Calculations on Ge3Mo2Si5W2 (Amm2, no. 38) with PBEsol yield a heat of formation of -0.4 eV per atom. Calculations on Bi3SbTe6 (R3m, no. 160) with PBE+D3(BJ) yield a calculated VBM–CBM gap of 0.2 eV. Calculations on HfSSe (P2_1/m, no. 11) (ε = +1.6% along [001], all other strain components zero) with r²SCAN+rVV10 yield a strain energy per atom of 2.456 meV/atom and a uniaxial normal stress (compression negative) of 2.138 GPa. In experiments on NbN (Fm-3m), the C44 is 117 GPa (295 K, neutron scattering). Calculations on rock-salt niobium(III) nitride with PBEsol yield a stiffness matrix element C44 of 81.05 GPa. Calculations on MnCo2NiC2 (manganese cobalt nickel carbide) (C222, no. 21) with PBE yield a heat of formation of 0.3 eV per atom. With PBEsol, we obtain for AgCrZrS4 (silver chromium zirconium sulfide) (P2/m, no. 10) a net magnetization of 0.4 μB/atom. With MS2, we obtain for an isolated sheet of niobium(IV) selenide (NbSe2) a DOS near EF (about ±0.2 eV) of 0.670 states/eV per atom. With r2SCAN, we obtain for Zn2CrNi3O8 (zinc chromium nickel oxide) (R-3m, no. 166) a calculated Eg sampled on the k-grid (possibly larger than the full-zone gap, set to 0 when less than 0.1 eV) of 0.00 eV. Calculations on CN2VZr2 (P3m1, no. 156) with PET-OMAD-S (machine-learned potential) yield a stiffness matrix element C44 of 182.2 GPa, a ν_VRH of 0.252, a vL (polycrystal) of 8.006 km/s, a speed of sound (shear waves, polycrystal) of 4.608 km/s and a ΘD (elastic) of 688.0 K. With PET-OMAD-S (machine-learned potential), we obtain for TiTaW2 (P-3m1) (+2% uniaxial strain along [11-20]) a strain energy per atom of 2.677 meV/atom and a uniaxial normal stress (compression negative) of 2.732 GPa. With PET-OMat-S (machine-learned potential), we obtain for PdCo3Ge4 (palladium cobalt germanide) (Pm, no. 6) a mean atomic volume of 14 Å3/atom. Calculations on TiSi (Fm-3m) with PBE yield a DOS near EF (about ±0.2 eV) of 0.294 states/eV per atom and a ⟨vF⟩ of 3.487 10⁵ m/s. With PBEsol, we obtain for GeSe6SiSn (P2, no. 3) ((100)-plane biaxial strain: +1.6%) a lattice parameter a of 6.767 Å, a unit-cell parameter b of 7.714 Å, a unit-cell edge length c of 7.071 Å, a calculated density of 3.585 g/cm³, a mean nearest-neighbor separation of 2.357 Å and a distance from germanium to the closest atom in its first coordination shell of 2.385 Å. Calculations on digold sulfide (Au2S) (Pn-3m, no. 224) with SevenNet-0+D3(BJ) (machine-learned potential) (remark: without LO-TO splitting) yield a top zone-centre optical mode of 376 cm-1. With LAK, we obtain for rock-salt strontium monosulfide (Fm-3m, no. 225) (+1% axial strain in the [001] direction) a hole effective mass (harmonic mean over directions) of 0.608 m_e, a strain energy per atom of 0.812 meV/atom and a uniaxial normal stress (compression negative) of 1.097 GPa. With PBE, we obtain for Y3AlO6 (yttrium aluminum oxide) (Cm, no. 8) a me* of 0.48 m_e. Calculations on a sheet of SnSSe with HSE06 (remark: doubtful) yield a VBM depth below vacuum of 6.8 eV. Calculations on the La-Cu-Al compound LaCu4Al8 (I4/mmm, no. 139) with rev-vdW-DF2 yield a heat of formation of -0.3 eV per atom. Calculations on MnP-type FeP (Pnma) with PBEsol (remark: doubtful) yield a DOS near EF (about ±0.2 eV) of 0.260 states/eV per atom. With PBE, we obtain for the Pt-Au-Sn compound Pt2AuSn (Fm-3m, no. 225) a DOS near EF (about ±0.2 eV) of 0.453 states/eV per atom and a ⟨vF⟩ of 8.804 10⁵ m/s. Calculations on α-ZrNCl (Pmmn) with vdW-DF2 yield a hole effective mass (harmonic mean over directions) of 0.740 m_e. With LDA (VWN), we obtain for zirconium monosulfide (ZrS) (P4/nmm, no. 129) ((100)-plane biaxial strain: +1%) a DOS near EF (about ±0.2 eV) of 0.667 states/eV per atom and a ⟨vF⟩ of 4.837 10⁵ m/s. With PBEsol, we obtain for Pb2SnHgTe4 (P4/mmm) a lattice parameter a of 4.439 Å, a unit-cell edge length c of 12.71 Å, a calculated density of 8.251 g/cm³, a mean nearest-neighbor separation of 3.139 Å, a distance from mercury to the closest atom in its first coordination shell of 3.139 Å and a maximum first-shell Hg–neighbour separation r_max of 3.210 Å. Calculations on Ti2GeO6 (C2) with rigid-ion Morse (force field) (remark: doubtful) yield a mean atomic volume of 18 Å3/atom. Calculations on Pt6CoNiSi8 (platinum cobalt nickel silicide) (Cm, no. 8) ((001)-plane biaxial strain: +3%) with SevenNet-l3i5 (machine-learned potential) yield a strain energy per atom of 15.48 meV/atom and an average in-plane stress (tensile positive) of 5.524 GPa. Calculations on CCrHfN (P3m1, no. 156) with PET-OMat-S (machine-learned potential) yield a G_VRH of 183.3 GPa, a polycrystalline Young's modulus (Hill) of 454.7 GPa, a stiffness matrix element C11 of 517.1 GPa, a stiffness matrix element C12 of 146.7 GPa, a stiffness matrix element C13 of 161.3 GPa and a stiffness matrix element C33 of 676.6 GPa. Measurements on Bi2Se3 (R-3m) find a volume of 28.38 Å³/atom (diffraction). Calculations on paraguanajuatite (dibismuth triselenide) with rev-vdW-DF2 yield a mean atomic volume of 30 Å3/atom. Calculations on Ba2TiSnO6 (barium titanium tin oxide) (P4/mmm, no. 123) with LDA yield a calculated lowest direct bandgap of 2.862 eV. Experiment gives LiCoF4 (P21/c) a volume of 10.65 Å³/atom (diffraction). Calculations on LiCoF4 (lithium cobalt fluoride) (P2_1/c, no. 14) with SevenNet-l3i5 (machine-learned potential) yield a mean atomic volume of 11 Å3/atom. With mBJ, we obtain for Mg2CdZnO4 (Pm) a calculated lowest direct bandgap of 2.861 eV. With PBEsol+U, we obtain for Ba3ZrTi2O9 (P4/mmm) a calculated VBM–CBM gap of 2.1 eV. With PBEsol, we obtain for ScBN2 (R3m) (on the lattice of InBN2) a mean nearest-neighbor separation of 1.721 Å and an average Sc-site bond length (4 nearest neighbors) of 2.038 Å.